Simulation summary

| Formula | Symmetry | observed | Theory | Mean atomic volume [A^3/atom] |
|---|---|---|---|---|
| SrZrB<sub>2</sub>O<sub>6</sub> | #148 | - | DFT-HSE06 | 12.3 |
| Al<sub>4</sub>SiO<sub>8</sub> | #12 | - | r2SCAN+rVV10 | 9.4 |
| V<sub>5</sub>Ba<sub>5</sub>O<sub>14</sub> | #164 | - | DFT-r2SCAN | 14.5 |
| 1T-HfSe<sub>2</sub> | #164 | - | rev-vdW-DF2 | 24.9 |
| SO2F2 | P41212 | - | r2SCAN+rVV10 | 14.2 |
| MgAg6Sn | P4/mmm | - | r2SCAN+rVV10 | 17.8 |
| InCo<sub>2</sub>Gd | #51 | - | DFT-r2SCAN | 18.4 |
| LuOF | #14 | - | r2SCAN+rVV10 | 13.2 |
| Ga<sub>3</sub>Fe<sub>5</sub> | #65 | - | revTPSS | 12.0 |
| V<sub>3</sub>Te | #223 | - | DFT-r2SCAN | 14.8 |
| InPtNd | #189 | - | DFT-r2SCAN | 23.0 |
| Ga<sub>2</sub>CaS<sub>4</sub> | #66 | Ga2CaS4 (P21/c): volume = 22.55 Å³/atom (270 K, diffraction) | r2SCAN+rVV10 | 21.7 |